First-principles data

Cu₃AsS₄ (P-43m), +1% uniaxial strain along [001] | MS-B86bl | volume: 18.6 Å³/atom; vs measured: unstrained Cu3AsS4 (Pmn21): volume 18.27 Å³/atom (diffraction)
MnAu₆Zn (C2/m) | DFT (LDA) | density of states within about 0.2 eV of the Fermi level: 0.403 states/eV per atom | spin polarisation near the Fermi level: -26.51 % | largest spin moment on one atom: 3.787 μB
Mg₂PdH₄ (I4/mmm) | DFT-PBEsol | lowest optical phonon at the zone centre (negative if imaginary): 141.6 cm⁻¹
W3S2Se2Te2 (P3m1), at 1.5 GPa | HSE06+D3 | mean electron mass: 0.52 m_e
Cd₅ZnSe₄Te₂ (P3m1) | DFT-PBEsol | shear modulus (Hill average): 14.45 GPa | Young's modulus (Hill average): 39.43 GPa | elastic constant C11: 66.53 GPa | elastic constant C12: 39.85 GPa | elastic constant C13: 34.93 GPa | elastic constant C33: 83.94 GPa
WTi₂Ge₂Si₄ (C2/m) | PET-MAD-S 1.6 (machine-learned potential) | lowest optical phonon at the zone centre (negative if imaginary): 123.8 cm⁻¹
Hf₂Ti₂In (Pmmm), +2% biaxial strain in the (001) plane | DFT-r2SCAN | lattice constant a: 3.271 Å | lattice constant b: 4.138 Å | lattice constant c: 15.18 Å | density: 9.171 g/cm³ | mean distance to the nearest neighbour: 2.952 Å | shortest distance from Hf to its first shell of neighbours: 2.957 Å
Si2CGe (Pmc21), -1.5% biaxial strain in the (100) plane, other dimensions held | r2SCAN-L | density of states within about 0.2 eV of the Fermi level: 0.056 states/eV per atom | energy relative to the unstrained cell: 7.745 meV/atom | mean in-plane stress, positive in tension: -5.405 GPa
TiNb3Co7Cu (R3m) | AM05 (remark: doubtful: it includes the strain energy of another functional's geometry) | energy of formation: -0.20 eV/atom
Li₂Ge₂Se₃ (C2/m) | sX-LDA | theoretical smallest direct gap: 1.296 eV
CuAl₂AsSe₂ (I-4m2) | MS-B86bl | mean electron mass: 0.18 m_e
SrCuTe₂ (Cmcm) | MACE-MPA-0 (machine-learned potential) | energy of formation: -0.79 eV/atom
C₂H₆Hg₂O₆Se₂ (C2/c), at 6 GPa | r2SCAN+D3(BJ) | theoretical band gap: 2.39 eV
Lu₅CuSe₆S₂ (R3m) | BLYP | theoretical band gap: 1.23 eV
Nb3Co2NiSi3 (P3m1) | DFT (LDA) | density of states within about 0.2 eV of the Fermi level: 0.444 states/eV per atom
B1 NbC | DFT-r2SCAN | bulk modulus: 311 GPa; vs measured: bulk modulus 311 GPa (NaCl type)